formula  space group  system  theory  result  experiment
SnSi4C5  R3m  -  GGA-PBEsol  cell length a 3.175 Å; lattice parameter c 39.17 Å  -
In3AlP4  Cm  -  GGA-PBEsol  cell length a 7.069 Å; cell length b 4.086 Å; lattice parameter c 13.55 Å; ρ<sub>calc</sub> 4.268 g/cm^3; nearest-neighbor distance averaged over all atoms 2.472 Å; average distance from Al to its 4 nearest neighbors 2.429 Å  -
BiSbSTe<sub>2</sub>  No. 160  -  PBE+D3(BJ)  cell length a 4.194 Å; lattice parameter c 29.14 Å; ρ<sub>calc</sub> 6.936 g/cm^3; nearest-neighbor distance averaged over all atoms 2.964 Å; average interlayer spacing 9.712 Å  -
SrAl4  I4/mmm  -  GGA-PBEsol  cell length a 4.413 Å; lattice parameter c 11.19 Å  a = 4.463 Å (BaAl4 type)
Ti<sub>2</sub>TaCo<sub>3</sub>  No. 8  Nb dopant on a Ta site (Nb<sub>Ta</sub>) (11-fold site), Nb doping level: 16.7%  r²SCAN  cell length a 11.31 Å; cell length b 3.668 Å; lattice parameter c 7.735 Å; average bond length at the dopant site (11 nearest neighbors) 2.722 Å; volumetric strain based on volume per atom 0.051 %  -
In<sub>3</sub>GaTe<sub>2</sub>Se<sub>2</sub>  No. 8  -  PBE+D3(BJ)  cell length a 17.03 Å; cell length b 4.109 Å; lattice parameter c 7.088 Å; ρ<sub>calc</sub> 5.565 g/cm^3; nearest-neighbor distance averaged over all atoms 2.655 Å; ∠(a, c) of the conventional cell 95.48 degrees  -
BaSrO2  P4/mmm  -  GGA-PBE  cell length a 3.837 Å; lattice parameter c 5.419 Å; ρ<sub>calc</sub> 5.347 g/cm^3; nearest-neighbor distance averaged over all atoms 2.710 Å; shortest interatomic contact 2.710 Å  -
ordered Cd<sub>0.25</sub>Zn<sub>0.75</sub>Se  No. 215  In dopant on a Cd site (In<sub>Cd</sub>), sublattice concentration 1/4  GGA-PBEsol  cell length a 5.775 Å; average bond length at the dopant site (4 nearest neighbors) 2.633 Å; volumetric strain based on volume per atom 1.566 %  -
ordered GaP<sub>0.5</sub>As<sub>0.5</sub>  No. 6  Si dopant on an As site (Si<sub>As</sub>) (site 1 of 3), sublattice concentration 1/6  r²SCAN  cell length a 6.836 Å; cell length b 3.890 Å; lattice parameter c 9.656 Å; average bond length at the dopant site (4 nearest neighbors) 2.391 Å; volumetric strain based on volume per atom -0.259 %  -
PtNi2CuAl6  P3m1  -  r²SCAN  cell length a 4.099 Å; lattice parameter c 9.939 Å  -
Ta<sub>2</sub>W<sub>2</sub>CN<sub>3</sub>  No. 35  -  LDA  cell length a 5.645 Å; cell length b 5.797 Å; lattice parameter c 5.002 Å  -
alpha-Ti  P63/mmc  Zr substituting for Ti, 1 in 36  GGA-PBE  cell length a 2.947 Å; lattice parameter c 4.672 Å; average bond length at the dopant site (12 nearest neighbors) 2.966 Å; volumetric strain based on volume per atom 0.983 %  -
CuCo<sub>2</sub>S<sub>4</sub>  No. 141  Ga dopant on a Cu site (Ga<sub>Cu</sub>), sublattice concentration 1/4  GGA-PBEsol  cell length a 6.636 Å; lattice parameter c 9.380 Å; average bond length at the dopant site (4 nearest neighbors) 2.294 Å; volumetric strain based on volume per atom 1.766 %  -
Na<sub>3</sub>BP<sub>2</sub>  No. 14  Ge dopant on a P site (Ge<sub>P</sub>) (site 2 of 2), sublattice concentration 1/8  GGA-PBE  cell length a 7.067 Å; cell length b 9.498 Å; lattice parameter c 8.958 Å; average nearest-neighbor distance at the doped site 1.952 Å; volumetric strain based on volume per atom 1.558 %  -
NiAl  No. 123  (001) biaxial strain, ε<sub>∥</sub> = -1%  GGA-PBE  cell length a 2.864 Å; lattice parameter c 2.934 Å  -
CaCdBiF  No. 129  Te dopant on a Bi site (Te<sub>Bi</sub>), sublattice concentration 1/8  r²SCAN  cell length a 4.347 Å; lattice parameter c 9.718 Å; average bond length at the dopant site (4 nearest neighbors) 3.301 Å; volumetric strain based on volume per atom 0.825 %  -
ordered In<sub>0.5</sub>Ga<sub>0.5</sub>As  No. 8  Ge dopant on a Ga site (Ge<sub>Ga</sub>) (site 2 of 2), Ge doping level: 25%  GGA-PBEsol  cell length a 13.80 Å; cell length b 4.205 Å; lattice parameter c 7.238 Å; average bond length at the dopant site (4 nearest neighbors) 2.513 Å; volumetric strain based on volume per atom 1.565 %  -
ScB<sub>7</sub>N<sub>8</sub>  No. 8  -  rev-vdW-DF2  cell length a 14.72 Å; cell length b 2.571 Å; lattice parameter c 8.716 Å  -
MgCr<sub>2</sub>O<sub>4</sub>  No. 141  -  GGA-PBEsol  cell length a 5.928 Å; lattice parameter c 8.106 Å  a = 5.894, c = 8.315 Å (5.7 K, synchrotron X-ray powder diffraction)
In2O3  C2/c  -  GGA-PBEsol  cell length a 10.08 Å; cell length b 6.579 Å; lattice parameter c 5.893 Å; ρ<sub>calc</sub> 5.249 g/cm^3; nearest-neighbor distance averaged over all atoms 2.087 Å; ∠(a, c) of the conventional cell 116.0 degrees  In2O3 (cubic, Ia-3): density = 7.12 g/cm³
stishovite (SiO<sub>2</sub>)  No. 136  Ge dopant on a Si site (Ge<sub>Si</sub>), sublattice concentration 1/8  r²SCAN  cell length a 4.214 Å; lattice parameter c 2.699 Å; average bond length at the dopant site (6 nearest neighbors) 1.856 Å; volumetric strain based on volume per atom 2.429 %  -
PdAu  No. 166  -  r²SCAN  cell length a 2.853 Å; lattice parameter c 13.84 Å  -
zinc-blende ZnSe  F-43m  -  GGA-PBE  cell length a 5.737 Å; ρ<sub>calc</sub> 5.077 g/cm^3; nearest-neighbor distance averaged over all atoms 2.484 Å; average distance from Se to its 4 nearest neighbors 2.484 Å  a = 5.67 Å (298 K), density = 5.263 g/cm³ (stilleite, cubic, 298 K, X-ray cell volume)
WGeSi  P4/mmm  -  GGA-PBEsol  cell length a 3.255 Å; lattice parameter c 8.009 Å  -